{"formula": "CsCdIBr2", "sg": "P4/mmm", "xc": "r2SCAN+D3(BJ)", "remark": "doubtful: it includes the strain energy of another functional's geometry", "heat of formation [eV/atom]": -1.54}
{"formula": "ScGa2AlN4", "sg": "Pm", "xc": "PET-MAD-S 1.6 (machine-learned potential)", "heat of formation [eV/atom]": -1.18}
{"formula": "SnSi4C5", "sg": "P3m1", "xc": "PET-OMat-S (machine-learned potential)", "heat of formation [eV/atom]": 0.06}
{"formula": "hexagonal HfRuB", "sg": "P-62m, #189", "xc": "DFT (PBE)", "remark": "doubtful: it includes the strain energy of another functional's geometry", "heat of formation [eV/atom]": -0.73}
{"formula": "rhombohedral GaAl3O6", "sg": "R32, #155", "xc": "SevenNet-0+D3(BJ) (machine-learned potential)", "heat of formation [eV/atom]": -2.83}
{"formula": "monoclinic Ga4Sb3As", "sg": "Cm, #8", "xc": "PET-OMat-S (machine-learned potential)", "heat of formation [eV/atom]": -0.17}
{"formula": "hexagonal TaReS2Se2", "sg": "P-6m2, #187", "xc": "PBE+D3(BJ)", "heat of formation [eV/atom]": -0.58}
{"formula": "K2YTe2F", "sg": "Cmmm", "xc": "PET-MAD-S 1.6 (machine-learned potential)", "heat of formation [eV/atom]": -1.94}
{"formula": "rhombohedral Sn2Ge3Si3", "sg": "R3m, #160", "xc": "DFT (PBEsol)", "heat of formation [eV/atom]": 0.10}
{"formula": "rhombohedral MgCdSn2O6", "sg": "R3, #146", "xc": "PBEsol+D3", "remark": "doubtful: it includes the strain energy of another functional's geometry", "heat of formation [eV/atom]": -1.91}
{"formula": "monoclinic CrNiB8", "sg": "C2/m, #12", "xc": "DFT (PBEsol)", "heat of formation [eV/atom]": -0.04}
{"formula": "rhombohedral Li16Ta2N8O", "sg": "R-3, #148", "xc": "WC", "remark": "doubtful: it includes the strain energy of another functional's geometry", "heat of formation [eV/atom]": -1.12}
{"formula": "monoclinic Li6SiWO8", "sg": "Pm, #6", "xc": "DFT (PBE)", "heat of formation [eV/atom]": -2.35}
{"formula": "rhombohedral SrTi2HfO6", "sg": "R32, #155", "xc": "r2SCAN meta-GGA", "remark": "doubtful: it includes the strain energy of another functional's geometry", "heat of formation [eV/atom]": -3.18}
{"formula": "hexagonal Be2ScN2Cl", "sg": "P-6m2, #187", "xc": "DFT (PBE)", "heat of formation [eV/atom]": -1.11}
{"formula": "GaAl3N4", "sg": "Cc", "xc": "SevenNet-0 (machine-learned potential)", "heat of formation [eV/atom]": -1.22}
{"formula": "rhombohedral SnSi4C2Ge3", "sg": "R3m, #160", "xc": "SevenNet-0 (machine-learned potential)", "remark": "doubtful: it includes the strain energy of another functional's geometry", "heat of formation [eV/atom]": 0.29}
{"formula": "γ-Li3AsO4", "sg": "Pnma, #62", "xc": "DFT-LDA", "heat of formation [eV/atom]": -2.09, "experiment": "Li3AsO4 (Pmn21): formation enthalpy = -1702 kJ/mol (298 K, Barin's thermochemical tables)"}
{"formula": "monoclinic Cs6ZnSnTe6", "sg": "Cm, #8", "xc": "r2SCAN meta-GGA", "remark": "doubtful: it includes the strain energy of another functional's geometry", "heat of formation [eV/atom]": -1.04}
{"formula": "BaNiSTe", "sg": "Pmm2", "xc": "PET-OMat-S (machine-learned potential)", "heat of formation [eV/atom]": -0.97}
{"formula": "Sc2Ge2Se5", "sg": "P-3m1", "xc": "rev-vdW-DF2", "heat of formation [eV/atom]": -1.04}
{"formula": "orthorhombic LiTaO3", "sg": "Amm2, #38", "xc": "DFT (PBE)", "heat of formation [eV/atom]": -2.64, "experiment": "LiTaO3 (rhombohedral, R3c): formation enthalpy = -1416 kJ/mol (powder, 298 K, oxide melt solution calorimetry with thermochemical cycle)"}
{"formula": "Na3ScI6", "sg": "Fm-3m", "xc": "DFT (PBE)", "heat of formation [eV/atom]": -1.23}
{"formula": "Cu4SiCS6", "sg": "C2", "xc": "r2SCAN+D4", "remark": "doubtful: it includes the strain energy of another functional's geometry", "heat of formation [eV/atom]": -0.23}